Simulation summary

Within GLLB-SC, GaSc2N3 (space group P-3m1) is found to have a theoretical smallest direct gap of 3.451 eV. a (100)-oriented Cd3SeTe2 surface (space group Imm2, #44) (film thickness 6.8 Å) was studied in HSE06@PBE, where its theoretical smallest direct gap equals 2.242 eV. a (100)-oriented MgO2Zn surface (space group Pmn2_1, #31) (film thickness 4.9 Å) was studied in HSE06@PBE, where its theoretical smallest direct gap equals 4.004 eV. When MgO2Zn (alloy, P63mc) is measured, the band gap is 4.5 eV (film). Within GGA-PBE, a (11-20)-oriented As2HgO6 surface (space group P-31m, #162) (film thickness 9.9 Å) is found to have a theoretical smallest direct gap of 1.774 eV.